With HSE06 hybrid DFT, we obtain for the tantalum selenide Ta2Se3 (P2_1/m) a mean atomic volume of 20 Å^3/atom. With SevenNet-0 (machine-learned potential), we obtain for intermetallic SrCa3MgIn3 (R-3m) (R-3m configuration, 50% heteroatomic pairs) a mean atomic volume of 30 Å^3/atom. Calculations on B20 PtAl (P213) (-1.6% uniaxial strain along [001]) with MEAM (force field) yield a mean atomic volume of 14 Å^3/atom. Calculations on SrGeH6 (Fm-3m) with r2SCAN-L yield a mean atomic volume of 16 Å^3/atom. With vdW-DF-cx, we obtain for the titanium selenide TiSe2 (R3m) (under an applied pressure of 0.5 GPa) a mean atomic volume of 21 Å^3/atom. When TiSe2 (P-3m1) at ambient pressure is measured, the volume is 21.60 Å³/atom (diffraction). With r2SCAN meta-GGA, we obtain for TiIr2B4 (Immm) a mean atomic volume of 10 Å^3/atom. Calculations on C18H10Cl2 (P-1) with HSE06+D3 yield a mean atomic volume of 11 Å^3/atom. Experiment gives it a volume of 10.80 Å³/atom (293 K, diffraction). Calculations on the uranium platinum phosphide UPt2P2 (P4/nmm) with DFT (PBEsol) yield a mean atomic volume of 17 Å^3/atom. With DFT-LDA, we obtain for Ag4Sn (R-3m) a mean atomic volume of 18 Å^3/atom. Calculations on MgZn3S2Se2 (Cmm2) with MACE-MPA-0 (machine-learned potential) yield a mean atomic volume of 23 Å^3/atom. Calculations on C6H12N2O8 (P-1) (at 6 GPa) with rVV10 yield a mean atomic volume of 7 Å^3/atom. Experiment gives C6H12N2O8 (P-1) at ambient pressure a volume of 8.99 Å³/atom (120 K, diffraction). Calculations on Zr4HgC2Bi (P-6m2) with DFT-LDA yield a mean atomic volume of 17 Å^3/atom. With HSE06 hybrid DFT, we obtain for the potassium copper sulfide KCu4S3 (P4/mmm) ((001) plane strained biaxially by +2%) a mean atomic volume of 18 Å^3/atom. Calculations on Pd4Te3SeI8 (Cm) with rev-vdW-DF2 yield a mean atomic volume of 30 Å^3/atom. Calculations on intermetallic WPt7 (Fm-3m) with r2SCAN meta-GGA yield a mean atomic volume of 15 Å^3/atom. With r2SCAN+D3(BJ), we obtain for S8O (Pca2_1) (under an applied pressure of 6 GPa) a mean atomic volume of 18 Å^3/atom. In the lab, S8O (Pca21) at ambient pressure shows a volume of 23.66 Å³/atom (diffraction). With PET-OMat-S (machine-learned potential), we obtain for intermetallic Co3Ni7 (Amm2) (uniaxial [100] strain of +1%) a mean atomic volume of 11 Å^3/atom. With HSE06 hybrid DFT, we obtain for LaLuAl2O6 (P-3m1) (at 5 GPa) a mean atomic volume of 12 Å^3/atom. Calculations on intermetallic Pd3AuZn (C2/c) with HSE06 hybrid DFT yield a mean atomic volume of 15 Å^3/atom. With r2SCAN meta-GGA, we obtain for Hf6C2B (P-31m) (P-31m order with 33% unlike pairs) a mean atomic volume of 17 Å^3/atom. Calculations on Bi2SbS2 (C2/m) with MACE-MPA-0 (machine-learned potential) yield a mean atomic volume of 29 Å^3/atom. With PET-MAD-S 1.6 (machine-learned potential), we obtain for the barium vanadium oxide BaV5O8 (P4/m) a mean atomic volume of 11 Å^3/atom. Calculations on PuCoC2 (Amm2) with DFT (PBEsol) yield a mean atomic volume of 12 Å^3/atom. With MACE-MPA-0 (machine-learned potential), we obtain for intermetallic Au2Ag6Bi (Immm) (under an applied pressure of 1.5 GPa) a mean atomic volume of 19 Å^3/atom.